- Na4H3F [P4/mmm], +0.75% shear strain between [110] and [001]: SevenNet-l3i5 (machine-learned potential) (remark: without LO-TO splitting) highest zone-center phonon 940 cm-1
- hcp Al [P63/mmc], -2.4% biaxial strain in the (0001) plane: MEAM (force field) (remark: without LO-TO splitting) highest zone-center phonon 289 cm-1
- CsCl-type KI, +2.4% equibiaxial strain in (110), other strain components zero: DFT (PBEsol) (remark: without LO-TO splitting) highest zone-center phonon 70 cm-1 [experiment: KI (Fm-3m): highest zone-centre phonon 101 cm⁻¹ (film, far-infrared transmission)]
- Se [P3121]: DFT (PBEsol) (remark: without LO-TO splitting) highest zone-center phonon 201 cm-1 [experiment: highest zone-centre phonon 237 cm⁻¹ (trigonal, A1 mode, Raman scattering)]
- In3SbP2 [I-4m2], -1.5% equibiaxial strain in (110), other strain components zero: WC (remark: without LO-TO splitting) highest zone-center phonon 313 cm-1 [experiment: In3SbP2 (alloy, F-43m): highest zone-centre phonon 295 cm⁻¹ (film, room-temperature Raman scattering)]
- FeCoPtNi [Pmmm]: EAM (force field) (remark: without LO-TO splitting) highest zone-center phonon 278 cm-1
- sodium vanadium tungsten oxide Na6VWO8 [P2]: PET-OMat-S (machine-learned potential) (remark: without LO-TO splitting) highest zone-center phonon 733 cm-1
- GaSb [P4/mmm], at 6 GPa: DFT (PBEsol) (remark: without LO-TO splitting) highest zone-center phonon 137 cm-1 [experiment: GaSb (zinc blende, F-43m) at ambient pressure: highest zone-centre phonon 225.6 cm⁻¹ (Raman scattering)]
- HfTa2Nb2N5 [I4mm]: SevenNet-0 (machine-learned potential) (remark: without LO-TO splitting) highest zone-center phonon 675 cm-1
- rutile HfO2, (001)-plane biaxial strain: +2.4%: DFT (PBE) (remark: without LO-TO splitting) highest zone-center phonon 735 cm-1 [experiment: unstrained HfO2 (monoclinic, P21/c): highest zone-centre phonon 774 cm⁻¹ (highest Raman-active mode, Raman spectroscopy)]
- fluorite-type PbF2: PET-OMAD-S (machine-learned potential) (remark: without LO-TO splitting) highest zone-center phonon 239 cm-1 [experiment: highest zone-centre phonon 257 cm⁻¹ (300 K, Raman scattering)]
- alpha-Ti [P63/mmc], +1.5% biaxial strain in the (0001) plane, other dimensions held: GFN1-xTB (tight binding) (remark: without LO-TO splitting) highest zone-center phonon 298 cm-1
- D03 GaFe3: SevenNet-0 (machine-learned potential) (remark: without LO-TO splitting) highest zone-center phonon 227 cm-1
- Pd-Zn-Al compound Pd12ZnAl3 [P4/mmm]: PET-OMat-S (machine-learned potential) (remark: without LO-TO splitting) highest zone-center phonon 230 cm-1
- Zn3Cs2N2Se [P6/mmm]: MACE-MPA-0+D3(BJ) (machine-learned potential) (remark: without LO-TO splitting) highest zone-center phonon 724 cm-1
- AgAlTi2O6 [P4/mmm]: SevenNet-0 (machine-learned potential) (remark: without LO-TO splitting) highest zone-center phonon 823 cm-1